Computed values

| Formula | Space group | System | Theory | Theoretical band gap [eV] | expt. |
|---|---|---|---|---|---|
| thortveitite-type indium digermanate | C2/m | - | DFT (PBEsol) | 1.99 | band gap = 4.43 eV |
| cubic PtNiSi (platinum nickel silicide) | F4̄3m | - | DFT (PBEsol) | 0.00 | PtNiSi (P-62m): band gap = 0 eV (metallic, no gap) |
| orthorhombic K₂NiAs₂ (potassium nickel arsenide) | Cmcm | (100) slab, 12.8 Å thick | DFT (PBE) | 0.00 | - |
| trigonal tellurium (0001) surface | P3₁21 | 8.0 Å thick | HSE06+D3(BJ) | 0.00 | bulk Te (P3121): band gap = 0.32 eV (300 K, direct) |
| tetragonal ordered Na₀.₅Li₀.₅H | P4/mmm | - | DFT (PBEsol) | 3.50 | - |
| AgI | Fm-3m | - | AM05 | 0.41 | AgI (cubic): band gap = 2.8 eV |
| Ga3AlO6 | Cm | - | DFT (PBE) | 2.69 | Al0.5Ga1.5O3 (alloy, monoclinic beta, C2/m): band gap = 5.15 eV (film, XPS energy loss onset) |
| trigonal As₂GaIn₂Sb (112̄0) surface | P3m1 | 8.8 Å thick | PBE+D3(BJ) | 0.79 | - |